Crystal, Space group, Case, Method, Remark, Result, observed
rhombohedral perovskite AlLaO3, -, -, PBEsol, -, lowest optical phonon at the zone centre (negative if imaginary) 27.71 cm⁻¹; mean electronic relative permittivity 4.781; long-wavelength refractive index (mean over directions) 2.187; birefringence (extraordinary less ordinary index) -0.018, "electronic permittivity = 4.51 (perovskite, single crystal, FTIR reflectivity with factorized TO-LO fit), refractive index = 2 (single crystal, at 611 nm)"
I4OW, I4/m, -, vdW-DF-cx, without LO-TO splitting, top optical phonon 561 cm-1, -
Al2BGa2P5, R3m, under biaxial strain of +1.5% in the (10-10) plane, r2SCAN, without LO-TO splitting, top optical phonon 692 cm-1, -
CuMoV2, Fm-3m, -, r2SCAN, doubtful, mean Fermi velocity 2.372 10⁵ m/s, -
Cl6K2Si, Fm-3m, -, PET-OMat-S (machine-learned potential), -, energy of formation -1.69 eV/atom, -
Ga2O, P63mc, -, WC, doubtful: it includes the strain energy of another functional's geometry, energy of formation -0.79 eV/atom, Ga2O (phase not stated): formation enthalpy = -85 kcal/mol (298 K)
Se6Ti2Zr, R-3, -, GFN1-xTB (tight binding), doubtful: it relaxed to a cell whose proportions differ from the given one's by over 8%; without LO-TO splitting, top optical phonon 246 cm-1, -
VRuFe4, F-43m, -, TM, doubtful, net moment 1.09 μB/atom, -
Br6Rb2Ti, I4/m, in the Rb2ZrBr6 lattice, HSE06, -, calculated smallest direct gap 2.698 eV, -
Cu, Fm-3m, -1% uniaxial strain along [110], EAM (force field), -, "energy relative to the unstrained cell 0.507 meV/atom; uniaxial stress, positive in tension -1.401 GPa", -
AsClSe, P3m1, under biaxial strain of +3% in the (0001) plane, LDA, -, "energy relative to the unstrained cell 12.64 meV/atom; mean in-plane stress, positive in tension 2.928 GPa", -
Ti2B, R-3m, -, r2SCAN, -, volume 14.3 Å³/atom, -
AuBO2, I-42d, -, rSCAN, -, calculated band gap 0.00 eV, -
ordered Hg0.4Zn0.6S0.4Te0.6, R3m, [1-100]–[11-20] shear strain: +4.5%, PET-OMAD-S (machine-learned potential), -, lowest optical phonon at the zone centre (negative if imaginary) 17.15 cm⁻¹, -
AgO2Pd, Pmmm, under biaxial strain of -1% in the (001) plane, HSE06, -, lowest optical phonon at the zone centre (negative if imaginary) 121.5 cm⁻¹, -
GaAl3BAs5, R3m, on the lattice of InAl3BAs5, HSE06, -, calculated band gap 0.84 eV, -